PET-OMat-S (machine-learned potential) predicts that cubic Li₃SbTe₄ [No. 221] has a volume of 26.7 Å³/atom.

DFT-PBE gives TaN [I41md] a volume of 10.9 Å³/atom. Experiment gives TaN (P6/mmm) a volume of 11.31 Å³/atom (diffraction).

r2SCAN+D3(BJ) gives monoclinic BiNbTe₄ [No. 11] a volume of 30.0 Å³/atom.

GFN1-xTB (tight binding) gives PbSi5C6 [P3m1] (-1.2% biaxial strain in the (0001) plane) a volume of 11.9 Å³/atom.

PET-OMat-S (machine-learned potential) gives trigonal WVN₂ [No. 156] a volume of 9.5 Å³/atom.

DFT-PBE gives orthorhombic ordered PbZr₀.₅Ti₀.₅O₃ [No. 25] (-1% biaxial strain in the (001) plane) a volume of 14.5 Å³/atom.

DFT-PBEsol gives monoclinic Sn₆PbSi₃ [No. 8] a volume of 30.3 Å³/atom.

GFN1-xTB (tight binding) predicts that SnSi2 [I4/mmm] has a volume of 16.7 Å³/atom.

DFT-PBEsol gives orthorhombic ordered Zr₀.₅Ti₀.₅H [No. 47] (-1% biaxial strain in the (010) plane) a volume of 11.1 Å³/atom.

DFT-r2SCAN predicts that rhombohedral ordered In₀.₆Ga₀.₄P₀.₄As₀.₆ [No. 160] (at 3 GPa) has a volume of 24.1 Å³/atom.

DFT-PBEsol predicts that rhombohedral ordered Mg₀.₅Cd₀.₅S [No. 160] (+1% biaxial strain in the (0001) plane) has a volume of 23.9 Å³/atom.

DFT-PBE predicts that tetragonal SrCeCuO₄ [No. 107] has a volume of 13.3 Å³/atom.